1. trigonal Mg$_3$Zn$_2$CdTe$_6$ (P31m, no. 157): DFT (LDA) (remark: doubtful: it includes the strain energy of another functional's geometry) ΔH$_f$ -0.59 eV per atom
2. tetragonal HfCoNiSi$_2$ (100) surface (I$\bar{4}$m2, no. 119), t$_{film}$ = 5.5 Å: SevenNet-l3i5 (machine-learned potential) surface energy per unit area 1.93 J/m^2
3. trigonal GaAl$_2$Sb$_3$ (11$\bar{2}$0) surface (P3m1, no. 156), t$_{film}$ = 4.4 Å: PET-OMAD-S (machine-learned potential) surface energy per unit area 0.52 J/m^2
4. orthorhombic CdP$_2$ (010) surface (Pna2$_1$, no. 33), t$_{film}$ = 11.0 Å: r2SCAN+D4 computed energy gap 1.09 eV; vs measured: bulk CdP2 (P43212): band gap 2.06 eV (single crystal, 300 K)
5. tetragonal SrCuNiAs$_2$ (I$\bar{4}$m2, no. 119): DFT-PBEsol density of states within about 0.2 eV of the Fermi energy 0.384 states/eV per atom
6. orthorhombic InGa$_2$P$_3$ (010) surface (Imm2, no. 44), t$_{film}$ = 17.7 Å: DFT-PBE IP 5.11 eV
7. HfW2TiO8 (Pmmm): DFT-PBE density of states within about 0.4 eV of the Fermi energy 0.605 states/eV per atom
8. trigonal Al$_3$NPAs (11$\bar{2}$0) surface (P3m1, no. 156), t$_{film}$ = 5.5 Å: DFT-PBEsol surface energy per unit area 0.65 J/m^2
9. Li4Mg (C2/m), (100) surface, 6.8 Å film: DFT-PBEsol surface energy per unit area 0.59 J/m^2
10. Pt$_2$Ga$_3$, (0001) thin film, about 10 Å thick, with germanium in place of the outermost gallium: DFT-PBEsol mean nearest-neighbour distance 2.575 Å, thickness between the outermost atoms 8.908 Å, nearest-neighbour distance from a substitution site to the rest of the slab 2.634 Å
11. trigonal NbWS$_3$Se (P3m1, no. 156), neutral V$_{W}$ defect, pure-element reservoirs, 24-atom supercell: DFT-r2SCAN (remark: doubtful: it includes the strain energy of another functional's geometry) formation energy 5.29 eV
12. L12 LaPb$_3$ (111) surface (Pm$\bar{3}$m, no. 221), t$_{film}$ = 11.5 Å: SevenNet-0 (machine-learned potential) surface energy per unit area 0.38 J/m^2
13. monoclinic GaAl$_5$As$_6$ (Pm, no. 6): SevenNet-l3i5 (machine-learned potential) ΔH$_f$ -0.48 eV per atom
14. hexagonal NiCo$_2$SiGe (11$\bar{2}$0) surface (P$\bar{6}$m2, no. 187), t$_{film}$ = 7.6 Å: vdW-DF (remark: doubtful: it includes the strain energy of another functional's geometry) surface energy per unit area 1.49 J/m^2
15. tetragonal SrBiS$_2$F (P4/nmm, no. 129), ultrathin sheet, layer number N = 1: vdW-DF computed minimum vertical band gap 0.932 eV; vs measured: SrBiS2F (P4/nmm): optical gap 1.07 eV (at an unstated temperature, by optical absorption, on a powder)
16. monoclinic SnSiO$_4$ (C2, no. 5): DFT-PBE average bond length from Si to its 4 closest atoms 1.632 Å
17. hexagonal SrCuSb (11$\bar{2}$0) surface (P6$_3$/mmc, no. 194), t$_{film}$ = 8.9 Å: DFT-PBEsol surface energy per unit area 0.87 J/m^2
18. Sc2GeSiO7 (Cm): rSCAN electron band mass 2.14 m₀
19. rhombohedral MgNi$_4$O$_5$ (R$\bar{3}$m, no. 166), neutral V$_{O}$ defect (site 2 of 3), 40-atom supercell: DFT-PBEsol average outward displacement of the defect's nearest neighbors -0.097 Å, maximum atomic displacement in the host lattice 0.103 Å
20. NbWTe4 (Pmn2_1): DFT-PBE density of states within about 0.4 eV of the Fermi energy 0.375 states/eV per atom
21. Li2MgC2O6 (P-1): DFT-PBEsol a-axis lattice constant 4.696 Å, b 4.697 Å, cell parameter along the c axis 5.899 Å, volumetric mass density 2.626 g/cc, mean nearest-neighbour distance 1.488 Å, average bond length from Li to its 3 closest atoms 1.968 Å
22. w-BN (10$\bar{1}$0) surface (P6$_3$mc, no. 186), t$_{film}$ = 13.3 Å: DFT-PBE computed minimum vertical band gap 4.654 eV; vs measured: BN (hexagonal layered, P63/mmc): smallest direct gap 6.36 eV (film, 300 K, photocurrent excitation spectroscopy)
23. tetragonal Ge (001) surface (P4$_3$2$_1$2, no. 96), d$_{slab}$ = 9.0 Å, hydrogen termination: DFT-HSE06 computed minimum vertical band gap 1.940 eV
24. tetragonal Sr$_4$As$_2$O (100) surface (I4/mmm, no. 139), t$_{film}$ = 4.9 Å: DFT-PBE surface energy per unit area 0.53 J/m^2